Calculated properties

We ran HSEsol+SOC on tetragonal Ta2Cr (I4/mmm, No. 139) (+1% uniaxial strain along [110], other dimensions held) and found that its density of states within about 0.2 eV of the Fermi energy is 0.734 states/eV per atom, its mean Fermi velocity ⟨vF⟩ is 4.771 10⁵ m/s, its strain-induced change in total energy is 1.227 meV/atom and its uniaxial stress (+ tensile, − compressive) is 2.549 GPa.
When rhombohedral CdPb3Se2Te2 (R3m, No. 160) is calculated with PBEsol, the calculated bandgap energy is 0.48 eV.
We ran SevenNet-l3i5 (machine-learned potential) on rhombohedral MgGe3S2Se2 (R-3m, No. 166) (remark: without LO-TO splitting) and found that its maximum zone-center phonon frequency (no LO-TO splitting) is 252 1/cm.
We ran MS-PBEl on CdNi5 (P-62m) and found that its magnetization M is 0.43 Bohr magnetons per atom.
We ran HSE06 on R-phase BiFeO3 (+1.8% shear strain between [0001] and [11-20]) and found that its mean nearest-neighbour (NN) spacing is 1.998 Å, its shortest Bi–X distance (X in the first shell) is 2.218 Å and its longest Bi–X distance (X = first-shell neighbor) is 2.598 Å.
When rhombohedral Sr3In2O4Te2 (R-3m, No. 166) (at 6 GPa) is calculated with LDA, the calculated bandgap energy is 0.00 eV.
When monoclinic C5FeS5 (C2/c, No. 15) (at 4 GPa) is calculated with r2SCAN, the calculated bandgap energy is 1.61 eV.
When tetragonal V8Ge (I4/mmm, No. 139) is calculated with PBEsol, the density of states within about 0.2 eV of the Fermi energy is 1.284 states/eV per atom, the isotropic shear modulus μ (Hill approximation) is 35.32 GPa, the Young's modulus E in the Hill approximation is 99.89 GPa, the c11 is 218.9 GPa, the c12 is 199.3 GPa and the c13 is 158.6 GPa.
When tetragonal ordered Hf0.75Zr0.25Fe (P4/mmm, No. 123) is calculated with r2SCAN-L, the density of states within about 0.4 eV of the Fermi energy is 0.533 states/eV per atom.
We ran MS2 on Pb5STe4 (R-3m) (+2.25% biaxial strain in the (11-20) plane) and found that its effective mass of electrons is 0.14 mₑ.
When RbKPb2As2 (P3m1) is calculated with PET-MAD-S 1.6 (machine-learned potential), the min. optical phonon freq. at Γ (imag. as negative) is 33.17 1/cm.
When Y8P4TeSe3 (Imm2) (at 1 GPa) is calculated with PBEsol, the volume is 23.1 Å³ per atom.
We ran PBEsol on tetragonal PtAg6 (I4/mmm, No. 139) and found that its min. optical phonon freq. at Γ (imag. as negative) is 46.67 1/cm.
When rhombohedral SrPbCl6 (R-3, No. 148) is calculated with optPBE-vdW (remark: without LO-TO splitting), the maximum zone-center phonon frequency (no LO-TO splitting) is 254 1/cm.
We ran PBEsol on monoclinic Ru3CoCu6Al2 (Cm, No. 8) (+4.5% uniaxial strain along [010]) and found that its magnetization M is 0.16 Bohr magnetons per atom.
When trigonal Mn2Rh3Ge (P-3m1, No. 164) (at 3 GPa) is calculated with r2SCAN, the magnetization M is 1.52 Bohr magnetons per atom.
When C10H14MgN4O8 (P-1) (-1.5% biaxial strain in the (001) plane) is calculated with CAM-B3LYP, the calculated minimum direct band gap is 8.071 eV.
We ran PET-MAD-S 1.6 (machine-learned potential) on trigonal ordered Ta0.5Nb0.5C (P-3m1, No. 164) and found that its min. optical phonon freq. at Γ (imag. as negative) is 122.9 1/cm.
We ran PBEsol on orthorhombic Mg4La4BiAs3O2 (Amm2, No. 38) (remark: without LO-TO splitting) and found that its maximum zone-center phonon frequency (no LO-TO splitting) is 358 1/cm.
When α-V2O5 (Pmmn) (+1.5% shear strain between [001] and [010]) is calculated with r2SCAN, the reciprocal of the direction-averaged inverse hole effective mass is 2.529 mₑ, the strain-induced change in total energy is 0.352 meV/atom and the stress in shear is 0.599 GPa.
We ran r2SCAN on tetragonal Pb3MgS4 (P4/mmm, No. 123) and found that its volume is 24.9 Å³ per atom.
When rhombohedral Eu3Bi2 (R-3c, No. 167) is calculated with TASK, the magnetization M is 4.20 Bohr magnetons per atom.
When hexagonal Au3InSn2 (P6/mmm, No. 191) is calculated with PBEsol, the density of states within about 0.2 eV of the Fermi energy is 0.449 states/eV per atom.
We ran HSE06 on hexagonal Cr2MoVN4 (P-6m2, No. 187) and found that its density of states within about 0.2 eV of the Fermi energy is 0.330 states/eV per atom.
We ran HSE06 on tetragonal Cu3GeO4 (I-42m, No. 121) and found that its magnetization M is 0.12 Bohr magnetons per atom.
We ran PET-MAD-S 1.6+D3(BJ) (machine-learned potential) on monoclinic ordered BCl0.5Br2.5 (Pm, No. 6) (remark: without LO-TO splitting) and found that its maximum zone-center phonon frequency (no LO-TO splitting) is 879 1/cm.
When triclinic C10H4Cl2N2S (P-1, No. 2) is calculated with r2SCAN+D3(BJ) (remark: doubtful), the effective mass of electrons is 2.57 mₑ.
When orthorhombic MnFe (Cmmm, No. 65) (+2.4% biaxial strain in the (010) plane, other dimensions held) is calculated with PBEsol (remark: doubtful), the density of states within about 0.2 eV of the Fermi energy is 0.944 states/eV per atom, the largest local spin magnetic moment μ_spin is 1.670 Bohr magnetons, the strain-induced change in total energy is 16.55 meV/atom, the mean in-plane stress σ∥ (positive = tensile) is 9.992 GPa and the spin polarisation near the Fermi level is -5.53 %.
We ran r2SCAN on tetragonal ordered Si0.5Sn0.5 (P4122, No. 91) and found that its calculated density is 4.523 g/cm^3, its mean nearest-neighbour (NN) spacing is 2.521 Å, its a is 6.014 Å, its lattice constant c is 5.960 Å and its mean bond length between the Sn site and its 4 nearest neighbours is 2.681 Å.
We ran r2SCAN on rhombohedral Li3CuBr6 (R3, No. 146) (remark: doubtful: the gap is so narrow that the bands may be inverted) and found that its reciprocal of the direction-averaged inverse hole effective mass is 0.862 mₑ.
In the lab, LaFeO3 (orthorhombic perovskite, Pnma) shows an ordered moment of 4.6 μB (for Fe). We ran TM on cubic perovskite LaFeO3 and found that its density of states within about 0.2 eV of the Fermi energy is 0.536 states/eV per atom, its spin polarisation near the Fermi level is -66.92 % and its largest local spin magnetic moment μ_spin is 2.425 Bohr magnetons.
We ran PBEsol on tetragonal ordered Mg0.25Cd0.75Te (P-4m2, No. 115) and found that its calculated bandgap energy is 1.02 eV.